Calculated properties

* half-Heusler MnNiSb (space group F-43m): r2SCAN meta-GGA spin moment of Mn 3.88 μB, spin moment of Ni 0.18 μB [experiment: ordered moment = 3.85 μB (half-Heusler, for Mn, spin moment only, XMCD sum rules), ordered moment = 0.19 μB (for Ni, at 15 K, by polarised neutron scattering)]
* mullite-type Bi2Ga4O9: PBE0 volume 13 Å³ per atom [experiment: volume = 12.96 Å³/atom (diffraction)]
* orthorhombic CuGeO3 (space group No. 51): DFT-LDA lattice constant a 8.087 Å, lattice constant b 2.938 Å, lattice constant c 4.783 Å [experiment: a = 4.81, b = 8.47, c = 2.941 Å (orthorhombic uniform (undistorted) phase, 300 K, Pbmm setting, diffraction, on the paper's own axes)]
* lanthanum zirconium oxide La2Zr2O7 (space group No. 227): PBE+D3 lattice constant a 10.794 Å [experiment: a = 10.795 Å (powder XRD at ambient conditions)]
* rock salt BaS (space group No. 225): DFT-LDA isotropic shear modulus 27.5 GPa, isotropic Young's modulus 69.8 GPa, isotropic Poisson's ratio 0.271, elastic constant C11 116 GPa, elastic constant C12 18.2 GPa, elastic constant C13 18.2 GPa
* orthorhombic BaBr2 (space group Pnma): BEEF-vdW calculated least direct gap 4.57 eV
* CdS4Tm2 thiospinel: BLYP lattice constant a 11.353 Å [experiment: a = 11.1 Å (spinel)]
* monoclinic O2Zr (space group No. 14): r2SCAN meta-GGA energy of formation -3.8 eV per atom [experiment: formation enthalpy = -258.2 kcal/mol, or -3.732 eV/atom (baddeleyite)]
* 1T-Se2Zr (space group No. 164): r2SCAN-L energy of formation -1.5 eV per atom
* rubidium zirconium fluoride Rb2ZrF6 (space group No. 164): PET-OMat, harmonic, on a structure that the potential relaxed and DFT didn't (remark: without LO-TO splitting) top optical phonon 555 cm⁻¹
* iron phosphide Fe2P (space group No. 189): r2SCAN meta-GGA isotropic Young's modulus 300 GPa, elastic constant C11 387 GPa, elastic constant C33 343 GPa
* scandium chloride ScCl3 (space group No. 148): MS2 lattice constant a 6.429 Å, lattice constant c 18.870 Å [experiment: a = 6.384, c = 17.78 Å (BiI3 type)]
* alpha-Bi2O5Se: PBE0 lattice constant a 11.652 Å, lattice constant b 16.470 Å, lattice constant c 5.498 Å [experiment: a = 11.425, b = 16.244, c = 5.487 Å (293 K, diffraction, on the paper's own axes)]
* AlCV2 MAX phase: AM05 (remark: the same as without the splitting, since it is a metal in AM05) highest phonon at Γ with LO-TO splitting 728 cm⁻¹
* niobium selenide NbSe3 (space group No. 11): r2SCAN+rVV10 energy of formation -0.8 eV per atom
* tetragonal Br5CsPb2: r2SCANh, Reuss's bound, as under hydrostatic pressure bulk modulus 13 GPa [experiment: bulk modulus = 11.5 GPa (tetragonal layered, high-pressure diffraction)]